Computed values

crystal & space group & experiment & functional & volume [Å³ per atom] \\
\hline
monoclinic RbSnCl2I & P2_1/m, no. 11 & - & PET-MAD-S 1.6 (machine-learned potential) & 36.9 \\
tetragonal Cs2PdI2Cl4 & I4/mmm, no. 139 & volume = 33.15 Å³/atom (diffraction) & DFT-r2SCAN & 33.5 \\